First-principles data

- K2HZnSbS4 in No. 2, Sr incorporated on the K sublattice (9-fold site), substituted fraction x = 1/8: PBEsol+D3 calculated maximum bandgap in the neighbourhood of the Fermi energy 1.747 eV, calculated energy gap between occupied and unoccupied states 0.000 eV
- SrN6 in Fddd: DFT-HSE06 calculated maximum bandgap in the neighbourhood of the Fermi energy 5.004 eV, calculated energy gap between occupied and unoccupied states 5.004 eV
- wurtzite MgTe: HSEsol calculated maximum bandgap in the neighbourhood of the Fermi energy 3.169 eV, calculated energy gap between occupied and unoccupied states 3.169 eV [measured: band gap = 3.49 eV (β, wurtzite, direct)]
- ordered Si0.5Ge0.1875Sn0.3125 in No. 1, Pb incorporated on the Sn sublattice (next to 1 Ge and 3 Si), substituted fraction x = 1/10: DFT-HSE06 calculated maximum bandgap in the neighbourhood of the Fermi energy 0.591 eV, calculated energy gap between occupied and unoccupied states 0.591 eV
- Ca2Ga2O5 in Ima2, Pb substituting for Ga (6-fold site), 1 in 8: DFT-HSE06 calculated maximum bandgap in the neighbourhood of the Fermi energy 2.192 eV, calculated energy gap between occupied and unoccupied states 0.000 eV
- PtRbO6I in No. 149, neutral Pt self-interstitial, supercell of 27 atoms: DFT-HSE06 calculated maximum bandgap in the neighbourhood of the Fermi energy 1.595 eV, calculated energy gap between occupied and unoccupied states 1.595 eV
- AlIn3Sc2N6 in No. 25: MVS calculated maximum bandgap in the neighbourhood of the Fermi energy 1.883 eV, calculated energy gap between occupied and unoccupied states 1.883 eV
- CoO8Cl2, Br incorporated on the Cl sublattice in a sheet, substituted fraction x = 1/6: DFT-HSE06 calculated maximum bandgap in the neighbourhood of the Fermi energy 4.639 eV, calculated energy gap between occupied and unoccupied states 4.639 eV, total magnetization of the cell 9 μB, largest atomic spin magnetic moment 2.708 μB
- BaLa2Te4 in Cmcm, neutral Ba vacancy, 28-atom cell: DFT-r2SCAN calculated maximum bandgap in the neighbourhood of the Fermi energy 1.107 eV, calculated energy gap between occupied and unoccupied states 1.107 eV
- Y2HfO5 in C2/c, Ta substituting for Hf, 1 in 4: DD-PBE0 calculated maximum bandgap in the neighbourhood of the Fermi energy 4.234 eV, calculated energy gap between occupied and unoccupied states 2.448 eV, total magnetization of the cell 1 μB, largest atomic spin magnetic moment 0.652 μB
- CdPb4STe4 in No. 2, neutral Pb vacancy defect (next to 3 S and 3 Te), supercell of 30 atoms: DFT-r2SCAN calculated maximum bandgap in the neighbourhood of the Fermi energy 1.109 eV, calculated energy gap between occupied and unoccupied states 0.000 eV
- ordered ZnS0.5Se0.5 in No. 8: rVV10 calculated maximum bandgap in the neighbourhood of the Fermi energy 1.179 eV, calculated energy gap between occupied and unoccupied states 1.179 eV
- AlLi2BS4 in No. 82, Si incorporated on the B sublattice, substituted fraction x = 1/8: DFT-HSE06 calculated maximum bandgap in the neighbourhood of the Fermi energy 3.509 eV, calculated energy gap between occupied and unoccupied states 0.435 eV, largest atomic spin magnetic moment 0.231 μB
- SnK2Se3 in No. 2, neutral Sn self-interstitial, supercell of 36 atoms: mBEEF calculated maximum bandgap in the neighbourhood of the Fermi energy 1.563 eV, calculated energy gap between occupied and unoccupied states 1.563 eV
- α-V2O5 in Pmmn: DSH calculated maximum bandgap in the neighbourhood of the Fermi energy 4.626 eV, calculated energy gap between occupied and unoccupied states 4.626 eV [measured: band gap = 2.1 eV]
- rhombohedral BiAlO3 in R3c, Ir substituting for Bi, 25% Ir: DFT-r2SCAN calculated maximum bandgap in the neighbourhood of the Fermi energy 2.159 eV, calculated energy gap between occupied and unoccupied states 2.159 eV
- ZnCs4As2 in No. 166, neutral Cs vacancy defect (4-fold site), supercell of 28 atoms: BLYP calculated maximum bandgap in the neighbourhood of the Fermi energy 0.796 eV, calculated energy gap between occupied and unoccupied states 0.000 eV
- Hg2Cd2PbSe5 in No. 1, neutral Se vacancy defect (next to 1 Cd, 1 Hg and 2 Pb), supercell of 30 atoms: HSE12s calculated maximum bandgap in the neighbourhood of the Fermi energy 0.914 eV, calculated energy gap between occupied and unoccupied states 0.914 eV
- MnCaF6 in No. 149, neutral Ar interstitial defect, supercell of 24 atoms: PBE0-1/3 calculated maximum bandgap in the neighbourhood of the Fermi energy 7.009 eV, calculated energy gap between occupied and unoccupied states 7.009 eV, total magnetization of the cell 9 μB, largest atomic spin magnetic moment 2.690 μB
- Ga4P3As in Cmc21, neutral As vacancy, 32-atom cell: DFT-HSE06 (remark: doubtful: the moment doesn't fit the electron count, so bands are partly filled on this k-mesh) calculated maximum bandgap in the neighbourhood of the Fermi energy 0.758 eV, calculated energy gap between occupied and unoccupied states 0.000 eV, total magnetization of the cell 0.503 μB, largest atomic spin magnetic moment 0.089 μB [measured: GaP0.75As0.25 (alloy, F-43m): band gap = 2.12 eV (300 K, indirect, single-crystal epitaxial film, optical measurement)]
- BiSb5Se6Te3 in P1: M08-HX calculated maximum bandgap in the neighbourhood of the Fermi energy 2.849 eV, calculated energy gap between occupied and unoccupied states 2.849 eV
- V2Si2O7 in No. 227: DFT-HSE06 calculated maximum bandgap in the neighbourhood of the Fermi energy 3.648 eV, calculated energy gap between occupied and unoccupied states 3.648 eV, largest atomic spin magnetic moment 1.690 μB
- Al2Ga3NP4 in No. 8, Sb incorporated on the P sublattice (site 1 of 4), substituted fraction x = 1/12: mTASK calculated maximum bandgap in the neighbourhood of the Fermi energy 1.570 eV, calculated energy gap between occupied and unoccupied states 1.570 eV
- wolframite-type TaGaO4 in No. 13, Fe incorporated on the Ga sublattice, substituted fraction x = 1/4: B3PW91 (remark: doubtful: the moment doesn't fit the electron count, so bands are partly filled on this k-mesh) calculated maximum bandgap in the neighbourhood of the Fermi energy 0.826 eV, calculated energy gap between occupied and unoccupied states 0.000 eV, total magnetization of the cell 1.751 μB, largest atomic spin magnetic moment 1.738 μB [measured: undoped TaGaO4 (P2/c): band gap = 4.61 eV (powder, diffuse reflectance)]